Calculated properties

Within PET-MAD-S 1.6 (machine-learned potential), ScH2F (space group P4/mmm) is found to have a minimum optical phonon frequency ω_min at the Γ point (imaginary modes negative) of -185.0 1/cm. WSnSeTe₃ (space group P3m1) (external pressure of 2 GPa) was studied in rev-vdW-DF2, where its V/N equals 25.9 Å³ per atom. Within DFT (r2SCAN), CoMn (space group Pm3̄m) is found to have a V/N of 11.5 Å³ per atom. Within GFN1-xTB (tight binding), MoSSe (space group P63mc) (+1.6% uniaxial strain along [1-100], other dimensions held) (remark: doubtful: it relaxed to a cell whose proportions differ from the given one's by over 8%; without LO-TO splitting) is found to have a highest-frequency Γ mode without LO–TO splitting of 361 1/cm. Measurements on MoSSe (Janus 2H-type monolayer, P3m1) find a highest zone-centre phonon of 441 cm⁻¹ (monolayer, 298 K, Raman). beta-tin(IV) nitride was studied in DFT (PBE), where its V/N equals 17.4 Å³ per atom. Within DFT (PBEsol), InSc₂N₃ (space group C2/m) is found to have a calculated direct gap Eg,dir of 1.259 eV. Within DFT (PBE), Ti₂ZrPb₃O₉ (space group Cmmm) is found to have a calculated direct gap Eg,dir of 2.155 eV. NiY₂O₄ (space group I4/mmm) was studied in DFT (PBE), where its magnetic moment per atom equals 0.05 Bohr magnetons per atom. Within DFT (PBEsol), titanium monocarbide (space group Fm3̄m) (at the lattice parameters of TiN) is found to have a Hill-averaged Poisson ratio of 0.236, a polycrystalline longitudinal sound velocity of 10.88 km s⁻¹, a shear sound speed (polycrystalline) of 6.398 km s⁻¹ and an elastic Debye temperature θD of 1004 K. As measured, unstrained TiC (Fm-3m) has a longitudinal speed of sound of 10.03 km/s (298 K), a transverse speed of sound of 6.1 km/s (ceramic, 96% dense, pulse-echo ultrasonic) and a Debye temperature of 940 K (from elastic constants). As measured, unstrained TiC (rock salt, Fm-3m) has a Poisson's ratio of 0.182. Within PW91, SnGeSe₂ (space group Cm) is found to have a calculated bandgap energy of 0.26 eV. WRbO₃ (space group Pm3̄m) was studied in DFT (PBEsol), where its V/N equals 12.4 Å³ per atom. Within SevenNet-l3i5 (machine-learned potential), CrPbSi (space group C2) is found to have a V/N of 18.8 Å³ per atom. Within PET-MAD-S 1.6 (machine-learned potential), titania (space group P6₂22) is found to have a V/N of 19.8 Å³ per atom. When TiO2 (P42/mnm) is measured, the volume is 10.41 Å³/atom (diffraction). GeSiO₄ (space group F4̄3m) was studied in hybrid DFT (HSE06), where its calculated direct gap Eg,dir equals 6.239 eV. Within DFT (PBE), TaHf5 (space group P-62m) is found to have a V/N of 21.9 Å³ per atom. Within DFT (PBEsol), MoVN₂ (space group P3̄m1) (uniaxial strain ∥ [0001]: +3%, transverse dimensions constant) is found to have a near-Fermi-level density of states (DOS, window half-width ≈ 0.2 eV) of 0.488 states/eV per atom, a mean magnitude of the group velocity on the Fermi surface of 4.932 10⁵ m/s, an E_strain of 20.49 meV per atom and a σ (uniaxial, tension positive) of 23.73 GPa.